First-principles data

Crystal	Space group	Method	Volume per atom [Å³/atom]	experimental value
cubic thallium tantalum selenide (Tl3TaSe4)	No. 217	HSEsol	30.1	-
rhombohedral Ca1 N2 Zr1	No. 166	r²SCANh	13.2	-
tetragonal Au2 Sn1 Sr2	No. 127	r²SCAN	27.6	-
rhombohedral In1 Sc1 Se2	No. 166	r²SCAN+rVV10	25.0	-
tetragonal Al2 Ir2 O7	No. 119	r²SCAN	9.9	-
rhombohedral Al2 Li2 Sn2 Sr1	No. 166	r²SCAN	23.1	-
monoclinic Cu1 I5 Y4	No. 12	HSE06	34.0	-
monoclinic As1 Be2 P3 Si2	No. 5	r²SCANh	17.1	-
orthorhombic La2 O4 Pt1	No. 64	r²SCAN+rVV10	15.1	-
orthorhombic Ho1 Ir1 Si2	No. 63	r²SCAN	17.6	-
triclinic Cr1 Mo1 O7 V1	No. 2	r²SCAN+U	14.0	volume = 13.91 Å³/atom (153 K, diffraction)
FeCo3B4	Pm	r²SCAN	7.7	-
γ-lithium beryllium silicate	-	r²SCAN	9.0	Li2BeSiO4 (Pc): volume = 8.88 Å³/atom (diffraction)
orthorhombic Cl3 Sr1 Tl1	No. 62	r²SCAN+rVV10	31.2	-
4Hb-tantalum disulphide	-	rev-vdW-DF2	19.0	TaS2 (Fmm2): volume = 35.06 Å³/atom (diffraction)
hexagonal molybdenum monoarsenide (MoAs)	No. 187	r²SCAN	16.1	-